crystal; space group; system; functional; remark; result; measured
Sn2Ge2Si3; R3m; -; PBEsol; -; volume per atom 25 Å3/atom; -
LiTiSe2; R-3m; -; r2SCAN; -; formation energy per atom -1.4 eV atom⁻¹; -
Se3Te2; Cc; +2.4% biaxial strain in the (001) plane; rev-vdW-DF2; -; "a-axis lattice constant 8.954 Å; unit cell dimension b 14.04 Å; c-axis lattice parameter 6.563 Å; mass density 4.536 g/cm³; average nearest-neighbor distance ⟨d_NN⟩ 2.519 Å; shortest Se–neighbor distance in the first coordination shell 2.450 Å"; -
Ni8PdAuSn2; P-1; at 5 GPa; r2SCAN; -; "maximum first-shell Au–neighbour separation r_max 2.723 Å; relative volume change -2.483 %"; -
NpSeO5; -; two-dimensional (2D) nanosheet; HISS; -; maximum local spin moment 0.795 Bohr magnetons; -
Ge3As2Sb; C2/m; +3% equibiaxial strain in (001); rev-vdW-DF2; -; "energy relative to the unstrained structure 12.54 meV atom⁻¹; average in-plane stress (σ_xx + σ_yy)/2 (tensile > 0) 2.532 GPa"; -
SnGe3S4; Pmmm; -; MS2; doubtful: it includes the strain energy of another functional's geometry; formation energy per atom -0.2 eV atom⁻¹; -
SnGeBi4Te8; Cm; +1.5% uniaxial strain along [010]; vdW-DF-C09; -; "energy relative to the unstrained structure 0.941 meV atom⁻¹; uniaxial stress (tension positive) 0.670 GPa"; -
FeCoPtNi; P2/m; +2% (100) biaxial strain, out-of-plane dimension fixed; PBEsol; -; net spin moment 1.4 μB/atom; unstrained Fe0.25Co0.25Ni0.25Pt0.25 (alloy, Fm-3m): saturation moment per atom = 1.464 μB (magnetization isotherm at 50 K)
KLaIn2Cl6; R3; -; r2SCAN; -; minimum optical phonon frequency ω_min at the Γ point (imaginary modes negative) 35.90 cm⁻¹; -
TaSiGe; P3112; -; mBEEF; -; volume per atom 15 Å3/atom; -
Sr2SI2; R-3m; -; BEEF-vdW; -; "harmonic mean of the directional hole effective masses 0.881 m₀; arithmetic mean of the Voigt and Reuss shear moduli 7.60 GPa; Hill-averaged Young's modulus 19.38 GPa; C11 38.08 GPa; C12 10.02 GPa"; -
MgYNO; Pca2_1; fixed MgLaNO cell; PBEsol; -; electron effective mass 0.37 m₀; -
Sc2FeCo3; R-3m; +1.6% (0001) biaxial strain, out-of-plane dimension fixed; MACE-MPA-0 (machine-learned potential); -; "energy relative to the unstrained structure 6.168 meV atom⁻¹; average in-plane stress (σ_xx + σ_yy)/2 (tensile > 0) 4.235 GPa"; -
MgHfBi; P4/nmm; -; PET-OMat-S (machine-learned potential); without LO-TO splitting; highest optical phonon frequency at Γ 229 cm⁻¹; -
CoAgBi6; R-3; -; HISS+SOC; -; calculated electronic band gap 0.0 eV; -
Mn2Pt3Ni2; R3m; -; PBEsol; -; "mass density 14.42 g/cm³; average nearest-neighbor distance ⟨d_NN⟩ 2.548 Å; a-axis lattice constant 2.716 Å; c-axis lattice parameter 43.93 Å; mean distance d_avg of the 12 nearest atoms from the Mn site 2.637 Å"; -
rhombohedral S; R-3; -; LDA; doubtful: it relaxed to a cell whose proportions differ from the given one's by over 8%; electron effective mass 0.49 m₀; -
SnO; I4/m; +2.4% (100) biaxial strain, out-of-plane dimension fixed; rev-vdW-DF2; -; "harmonic mean of the directional hole effective masses 1.125 m₀; energy relative to the unstrained structure 3.210 meV atom⁻¹; average in-plane stress (σ_xx + σ_yy)/2 (tensile > 0) 1.153 GPa"; -
RhNi7; Fm-3m; -; PBEsol; -; "a-axis lattice constant 7.036 Å; mass density 9.798 g/cm³; average nearest-neighbor distance ⟨d_NN⟩ 2.487 Å; shortest Rh–neighbor distance in the first coordination shell 2.487 Å; maximum first-shell Rh–neighbour separation r_max 2.487 Å"; -
Zn2CdS3; Cmc2_1; -; SevenNet-0+D3(BJ) (machine-learned potential); -; formation energy per atom -0.8 eV atom⁻¹; -
Na2MnSnSe4; I-4; +1.2% uniaxial strain along [001]; PET-OMat-S (machine-learned potential); doubtful: it relaxed to a cell whose proportions differ from the given one's by over 8%; "energy relative to the unstrained structure 0.060 meV atom⁻¹; uniaxial stress (tension positive) 0.056 GPa"; -
TiSeS4; P2/m; -3.6% biaxial strain in the (100) plane; r2SCAN; -; median optical transition energy E_med 2.539 eV; -
anatase TiO2; I4_1/amd; -; rev-vdW-DF2; -; formation energy per atom -3.3 eV atom⁻¹; formation enthalpy = -224.6 kcal/mol (anatase, 298 K)